Computed values

| Crystal | Symmetry | System | Theory | Remark | Result | measured |
|---|---|---|---|---|---|---|
| strontium tin lead oxide Sr2SnPbO6 | C2/m | - | r²SCAN | - | electron effective mass 0.39 m_e | - |
| CaH2 (calcium dihydride) | P4_2/mnm | - | HSE | - | volume 15.8 Å³/atom | CaH2 (Pnma): volume = 12.25 Å³/atom (150 K, diffraction) |
| FeIn3 intermetallic | P4_2/mnm | on the lattice of RuIn3 | r²SCAN | - | transverse speed of sound in a polycrystal 1.837 km/s; elastic Debye temperature 215.8 K | - |
| hafnium palladium phosphide HfPdP | P-62m | - | HSE | doubtful: it includes the strain energy of another functional's geometry | formation energy -1.14 eV/atom | - |